rhodochrosite (MnCO3) [R-3c, rhombohedral] / r2SCANh / V/N: 10.2 Å^3/atom; vs expt.: volume = 10.28 Å³/atom (diffraction)
GdCd4O(BO3)3 [Cm, monoclinic] / r2SCANh / calculated energy gap: 3.51 eV
rock-salt CaSe / r2SCANh / high-frequency dielectric constant ε_∞: 4.89; vs expt.: electronic permittivity = 5.04 (rock-salt)
AgBiP2S6 [P-1], on the r2SCAN+rVV10 structure / G₀W₀@PBE / calculated energy gap: 1.95 eV; vs expt.: band gap = 1.7 eV (powder, 295 K, diffuse reflectance)
β-Ti3Au [Pm-3n] / BEEF-vdW, with its ensemble's spread / E_f: -0.30 eV per atom
alpha-FeP4 [P21/c] / revTPSS / length of lattice vector a: 4.589 angstrom / length of lattice vector b: 13.566 angstrom / lattice constant c: 6.948 angstrom / unit-cell angle β: 101.42 deg
mullite-type BiMn2O5 / revPBE+D3 (remark: D3 may have made this false; in its own antiferromagnetic order) / magnetization M: 0.00 μ_B/atom
hexagonal GaS, on the r2SCAN+rVV10 structure / DD-r2SCANH with spin-orbit coupling / calculated energy gap: 2.78 eV; vs expt.: band gap = 2.4 eV (approximate)
Sm2Mn3Sb4S12 [C2/m, monoclinic] / revPBE+D3 (remark: D3 may have made this false; in its own antiferromagnetic order; 4f moments left out) / magnetization M: 0.00 μ_B/atom
Nb3Ir [Pm-3n] / revPBE+D3 / E_f: -0.43 eV per atom
MnGeO3 [Pbca] / rVV10 / calculated energy gap: 0.00 eV
scacchite (MnCl2) [R-3m, rhombohedral] / r2SCANh / V/N: 24.0 Å^3/atom